r²SCAN predicts that cubic dimagnesium germanide has a polycrystalline shear modulus in the Voigt-Reuss-Hill approximation of 49.84 GPa, an E_VRH of 115.7 GPa, an elastic modulus C11 of 125.5 GPa, an elastic modulus C12 of 22.57 GPa, an elastic modulus C44 of 48.80 GPa and a ν (Hill average) of 0.161. In experiments on it, the shear modulus is 46.8 GPa (Voigt average from measured stiffnesses), the C11 is 117.9 GPa, the C12 is 23 GPa (sound velocities) and the C44 is 46.5 GPa (sound velocities).
GGA-PBE predicts that chalcopyrite ZnSnP2 in I-42d has a cell volume per atom of 24 A^3/atom.